Simulation summary

rev-vdW-DF2 run on Pb4SSe2Te in Cm finished: lattice parameter a = 12.10 Å, b lattice parameter = 4.300 Å, lattice parameter c = 9.089 Å, ρ_calc = 8.049 g/cc, average nearest-neighbor distance = 2.851 Å, lattice angle β of the conventional cell = 90.76 °
LDA run on Pt, (001) film, about 10 Å thick, with Rh for the outermost Pt finished: workfunction = 5.55 eV
PBEsol+D3(BJ) run on (110)-oriented chalcopyrite CaGeN₂ surface, t_film = 3.8 Å finished: conduction band minimum below the vacuum level = 2.74 eV
PET-OMAD-S (machine-learned potential) run on monoclinic Sn₂MoWO₁₀ in Pm finished: Hill shear modulus = 14.85 GPa, Hill-averaged Young's modulus = 37.94 GPa, largest normal-mode wavenumber at the simulation cell's Brillouin-zone center = 1002 cm^-1, Poisson's ratio (Hill) = 0.278, longitudinal acoustic velocity (polycrystalline average) = 3.086 km s⁻¹, transverse sound velocity vt of the polycrystalline aggregate = 1.712 km s⁻¹
HSE06@PBE run on zinc telluride (ZnTe) finished: calculated minimum direct energy gap = 2.230 eV [experiment: band gap = 2.26 eV (cubic, 300 K)]
LDA run on ε-molybdic oxide, nanosheet, 1 ML finished: calculated Eg = 1.62 eV [experiment: bulk MoO3 (Pnma): optical gap = 3.05 eV]
PBE run on (100)-oriented orthorhombic perovskite yttrium orthoscandate surface, t_film = 8.6 Å finished: E_vac − E_VBM = 5.81 eV
PBEsol run on (0001)-oriented phenacite-type germanium(IV) nitride surface, t_film = 4.6 Å finished: surface energy = 2.24 J m-2
PBE run on tin(IV) selenide (SnSe₂), neutral Sn antisite on the Se site in a sheet, biaxially strained in plane by +0.5%, supercell of 36 atoms, selenium-rich finished: formation energy = 1.79 eV
PBEsol run on 6R-CaSi2 in R-3m, neutral Si vacancy (site 2 of 2), 24-atom cell, Ca-rich finished: formation energy = 1.75 eV
PBEsol run on tetragonal Hf₂CN in P4/mmm finished: volume per atom = 11.8 Å³/atom
PBE+D3(BJ) run on (110)-oriented zinc blende gallium bismide surface in F4̄3m, t_film = 11.4 Å (remark: doubtful: it includes the strain energy of another functional's geometry) finished: surface energy = 0.52 J m-2
RPBE run on trigonal Cd₅BeS₃Se₃ in P3m1, P dopant on a S site (site 1 of 3), site fraction 1/12 (remark: doubtful: the moment doesn't fit the electron count, so bands are partly filled on this k-mesh) finished: net spin magnetisation per cell = 0.556 μB, largest on-site spin moment = 0.123 μB
r²SCAN0 run on monoclinic Cd₅ZnSe₃Te₃ in Cm finished: calculated Eg = 2.13 eV
PBEsol run on α-lithium metaaluminate in R3̄m, neutral H at an interstitial site, 28 atoms/cell finished: net spin magnetisation per cell = 1 μB
r2SCAN run on PbSiGe2 in Cm finished: electronic density of states near the Fermi level (within about 0.2 eV) = 0.068 states/eV per atom
PBEsol run on (112̄0)-oriented rhombohedral In₃Ga₂P₄As surface in R3m, t_film = 4.1 Å finished: E_vac − E_VBM = 5.37 eV
PBE+D3(BJ) run on triclinic SnSSe in P1 finished: lattice parameter a = 3.752 Å, b lattice parameter = 6.492 Å, lattice parameter c = 12.39 Å
PBEsol run on triclinic Ga₅AlP₆ in P1 finished: lattice parameter a = 3.851 Å, b lattice parameter = 6.665 Å, lattice parameter c = 10.18 Å, ρ_calc = 3.857 g/cc, average nearest-neighbor distance = 2.355 Å, average nearest-neighbor distance around Al (CN = 4) = 2.361 Å
PBEsol run on Ag2Se in Fm-3m finished: volume per atom = 20.8 Å³/atom [experiment: Ag2Se (P212121): volume = 19.80 Å³/atom (diffraction)]
PBE run on rhombohedral Cd₇S₅Se₂ in R3m, neutral Cd vacancy (site 4 of 7), pure-element reservoirs, 42-atom supercell finished: formation energy = 4.01 eV
PBE run on MgZnTe2 in R3m, (11-20) surface, 6.6 Å film (remark: doubtful: it includes the strain energy of another functional's geometry) finished: surface energy = 0.34 J m-2
PBE run on orthorhombic HfZr₃O₈ in Pmm2, neutral Zr vacancy (site 1 of 2), 24 atoms/cell finished: mean radial displacement of the defect's first coordination shell (positive outward) = 0.199 Å, largest host-atom relaxation distance = 0.264 Å
MACE-MPA-0 (machine-learned potential) run on MoP in P-6m2, (11-20) surface, 8.1 Å film finished: surface energy = 2.27 J m-2
PET-OMat-S (machine-learned potential) run on (010)-oriented monoclinic MnFe₃ surface in C2/m, t_film = 7.2 Å finished: surface energy = 2.60 J m-2
PBE run on (110)-oriented tetragonal TaTiRu₂ surface in P4/mmm, t_film = 8.8 Å finished: average nearest-neighbor distance = 2.637 Å, vertical distance between the film's topmost and bottommost nuclei = 6.757 Å, shortest interatomic distance = 2.565 Å
HSE06@PBE run on β-gallium(II) selenide in P6₃/mmc, nanosheet, 2 ML finished: calculated Eg = 2.26 eV [experiment: GaSe (P63/mmc): band gap = 3.5 eV (film, doped, 1 layer, 77 K, scanning tunnelling spectroscopy)]
WC run on ScGaN2 in R-3m, neutral Sc vacancy, 28-atom cell (remark: doubtful) finished: net spin magnetisation per cell = 0.122 μB, largest on-site spin moment = 0.007 μB
PBEsol run on Y2Al5InN8 in R-3m finished: ρ_calc = 5.429 g/cc, average nearest-neighbor distance = 2.139 Å, lattice parameter a = 3.083 Å, lattice parameter c = 60.15 Å, average nearest-neighbor distance around In (CN = 6) = 2.293 Å, average nearest-neighbor distance around Al (CN = 6) = 2.106 Å
PET-OMat-S (machine-learned potential) run on CoNiGeSi in Pmn21 finished: ΔHf = -0.37 eV per atom
WC run on indium(III) antimonide (InSb), (110) slab, t_film = 13.8 Å (remark: doubtful: it includes the strain energy of another functional's geometry) finished: surface energy = 0.43 J m-2
WC run on (111)-oriented fluorite-type cobalt disilicide surface in Fm3̄m, t_film = 15.3 Å finished: electronic density of states near the Fermi level (within about 0.2 eV) = 0.467 states/eV per atom